| formula | symmetry | case | method | remark | result | measured |
|---|---|---|---|---|---|---|
| Nb1 Ru1 Te4 | - | freestanding sheet | PBEsol | - | mean nearest-neighbour (NN) spacing 2.682 Å; z<sub>max</sub> − z<sub>min</sub> of the atomic positions 3.803 Å; cell parameter a 3.660 Å; cell parameter along the b axis 5.987 Å; mean distance between the ruthenium site and the 6 closest atoms 2.668 Å | - |
| Li1 Mg2 Pt1 | Fm-3m, No. 225 | +2% biaxial strain parallel to (111), zero out-of-plane strain | PBE | - | softest optical mode frequency at q = 0 (negative if unstable) 131.9 cm-1 | - |
| 3R-cuprous chromite | - | - | SevenNet-l3i5 (machine-learned potential) | not the ground state | softest optical mode frequency at q = 0 (negative if unstable) 125.7 cm-1 | - |
| Al2 Ga1 N1 P2 | P3m1, No. 156 | - | PBE+D3(BJ) | doubtful: it includes the strain energy of another functional's geometry | E<sub>f</sub> -0.42 eV/atom | - |
| dhcp Al | P63/mmc | +3% biaxial strain in the (0001) plane | PBEsol | - | DOS within ~0.2 eV of E<sub>F</sub> 0.417 states/eV per atom; average band velocity magnitude at E<sub>F</sub> 12.73 10⁵ m/s; total energy per atom referenced to zero strain 12.77 meV atom⁻¹; avg. in-plane stress (+ = tension) 3.337 GPa | - |
| As1 Cr1 S4 | - | freestanding sheet, in-plane strain: +2.25%, biaxial | MACE-MPA-0 (machine-learned potential) | not the ground state | total energy per atom referenced to zero strain 7.234 meV atom⁻¹; mean in-plane stress (σ<sub>xx</sub> + σ<sub>yy</sub>)/2 (negative in compression) 1.413 N/m | - |
| C1 Ge3 Pb1 Si3 | Pmm2, No. 25 | - | GFN1-xTB (tight binding) | - | cell volume per atom 21.4 Å^3/atom | - |
| Ba2 O6 Sn1 Ti1 | P4/mmm, No. 123 | (110) biaxial strain, ε = +1% | PBE | - | cell volume per atom 14.1 Å^3/atom | - |
| cubic CsPbF3 | Pm-3m | +1.5% biaxial strain in the (001) plane | GW (G₀W₀@PBE) | - | theoretical energy gap 4.74 eV | - |
| ordered In<sub>0.2</sub>Ga<sub>0.6</sub>Al<sub>0.2</sub>Sb<sub>0.2</sub>As<sub>0.8</sub> | Cm, No. 8 | - | r2SCAN | - | harmonic average of the effective mass of holes over crystal directions 0.114 m_0 | - |
| Eu1 Na1 Tl2 | P4/mmm, No. 123 | - | LAK | - | net magnetization 1.90 Bohr magnetons per atom | - |
| In4TeSe2S | P3m1 | - | PBE+D3 | - | theoretical energy gap 0.23 eV | - |
| ordered Hf<sub>0.5</sub>Zr<sub>0.25</sub>Ti<sub>0.25</sub>O<sub>2</sub> | P2, No. 3 | +1.6% axial strain along [001] at fixed cross-section | HSE06 | - | theoretical minimum direct energy gap 4.502 eV | - |
| ordered Ta<sub>0.5</sub>Nb<sub>0.5</sub>Te<sub>2</sub> | - | freestanding sheet | BLYP | - | workfunction 4.65 eV | - |
| As1 In6 P5 | Cm, No. 8 | uniaxially strained by -2% along [001] | PBEsol | - | CBM effective mass 0.04 m_0 | - |
| Al8 C3 Si3 | Cm, No. 8 | +2% biaxial strain parallel to (001), zero out-of-plane strain | PBE | - | theoretical energy gap 0.00 eV | - |
| ScAlN2 | P4/mmm | -1% biaxial strain in the (110) plane | PBE | - | total energy per atom referenced to zero strain 2.939 meV atom⁻¹; avg. in-plane stress (+ = tension) -4.542 GPa | - |
| Ge1 N2 O1 Si1 | P2<sub>1</sub>, No. 4 | uniaxially strained by +2% along [010] | HSE06@PBE | - | theoretical energy gap 5.12 eV | - |
| AgCu4Al5 | C2/m | +3.6% uniaxial strain along [010] | PET-OMat-S (machine-learned potential) | - | total energy per atom referenced to zero strain 7.554 meV atom⁻¹; uniaxial stress σ (positive in tension) 4.514 GPa | - |
| ordered Hf<sub>0.5</sub>Zr<sub>0.5</sub>SiO<sub>4</sub> | I-4m2, No. 119 | - | PBE | - | harmonic average of the effective mass of holes over crystal directions 2.332 m_0 | - |
| TaNbMo2Al12 | Pmmm | -1.2% uniaxial strain along [100] | PBEsol | - | DOS within ~0.4 eV of E<sub>F</sub> 0.390 states/eV per atom; total energy per atom referenced to zero strain 0.918 meV atom⁻¹; uniaxial stress σ (positive in tension) -1.598 GPa | - |
| As1 Cu1 Na1 | P6<sub>3</sub>/mmc, No. 194 | - | r2SCAN | - | E<sub>f</sub> -0.30 eV/atom | - |
| InGa4Sb5 | R3m | +1% biaxial strain in the (0001) plane | PBEsol | - | theoretical energy gap 0.00 eV | - |
| Au1 C2 Co1 | Amm2, No. 38 | - | PBE | doubtful | DOS within ~0.2 eV of E<sub>F</sub> 0.704 states/eV per atom | - |
| C2 Si3 | Cm, No. 8 | uniaxially strained by -0.8% along [010] | MEAM (force field) | - | cell volume per atom 11.8 Å^3/atom | - |
| Lu1 S2 Se2 Ta1 | Pm, No. 6 | - | LDA | - | DOS within ~0.2 eV of E<sub>F</sub> 0.126 states/eV per atom | - |
| In1 O6 Pb2 Sr1 | Fm-3m, No. 225 | - | SevenNet-l3i5 (machine-learned potential) | - | E<sub>f</sub> -0.87 eV/atom | - |
| Al3 As1 P2 | Cc, No. 9 | - | RPBE | doubtful | CBM effective mass 0.33 m_0 | - |
| vanadium nitride | F-43m, No. 216 | - | PET-OMat-S (machine-learned potential) | - | cell volume per atom 11.0 Å^3/atom | VN (Fm-3m): volume 8.77 Å³/atom (diffraction) |
| Co3 Fe2 Ni3 | P4mm, No. 99 | uniaxially strained by -2.25% along [110] | MEAM (force field) | - | cell volume per atom 11.1 Å^3/atom | - |
| Co3 Fe5 Ni2 | Cmmm, No. 65 | - | r2SCAN | - | DOS within ~0.2 eV of E<sub>F</sub> 0.868 states/eV per atom; electron spin polarization in an energy window around E<sub>F</sub> -71.87 %; highest spin magnetic moment among all atomic sites 2.847 μ_B | - |
| δ-molybdenum mononitride | P6<sub>3</sub>mc, No. 186 | - | PBE+D3(BJ) | - | theoretical energy gap 0.00 eV | band gap 0 eV (a metal, no gap) |